Computed values

At the r²SCAN+rVV10 level, Sr2YS3 in P63/mmc, #194 shows a shear modulus of 42 GPa and a Young's modulus of 105 GPa. At the r²SCAN+rVV10 level, GdBi18Sb5Se36 in Pm shows a volume of 28.9 Å³ per atom. At the r²SCAN level, Ti2AgC in Cmcm, #63 shows a volume of 13.9 Å³ per atom. According to r²SCAN, Ti8N7 in P4332 has an energy of formation of -1.87 eV per atom. At the r²SCAN level, InHf3N2 in P63/mmc, #194 shows an energy of formation of -1.37 eV per atom. According to HSE06, La3Au3Sb4 in I-43d, #220 has a computed least direct gap of 1.02 eV and a computed band gap with spin-orbit coupling of 0.77 eV. In experiments on La3Au3Sb4 (I-43d), the smallest direct gap is 0.7 eV (polycrystal, optical reflectivity) and the band gap is 0.15 eV (polycrystal, optical reflectivity). According to r²SCAN+rVV10, LaBiSe in P4/nmm has a shear modulus of 40 GPa and a Young's modulus of 99 GPa. At the r²SCAN level, a (001)-oriented surface of Ti3CuAu2 in P4/nmm, #129 shows a work function of 4.69 eV. At the r²SCAN level, the (231) surface of WPt4 in I4/m shows a work function of 5.21 eV. According to r²SCAN+rVV10, KSr4Ti2Ta6Ru16Sn8 in I4mm has a density of 9.21 g/cm³, an energy above competing phases of 54 meV/atom, a cohesive energy of 5.97 eV/atom and a states at Fermi level of 0.34 per eV per atom. According to r²SCAN, Rb2MgBr2Cl2 in I4/mmm has a shear modulus of 9 GPa and a Young's modulus of 24 GPa. At the r²SCAN level, Ir8ZnAl7 in Pm-3m, #221 shows an energy of formation of -0.97 eV per atom. At the r²SCAN level, BeInAlSiN4 in Pc, #7 shows an energy of formation of -1.08 eV per atom. According to r²SCAN, a (001)-oriented surface of ZrNi3P3 in I4/mmm, #139 (no spin) has a surface energy of 0.92 J/m². At the r²SCAN level, τ-MnAl in P4/mmm shows a root-mean-square Fermi velocity of 5.04 10⁵ m/s, a plasma frequency along a of 3.32 eV, a plasma frequency along b of 3.32 eV and a plasma frequency along c of 5.44 eV. According to PET-OMATPES scaled to r²SCAN, in a cluster expansion on structures that the potential relaxed and DFT didn't, Co2Ni2Zn in I4/mmm, #139 (pair: Co Ni) (remark: or higher) has a temperature of full disorder by a learned potential's cluster expansion, scaled to DFT of 4000 K.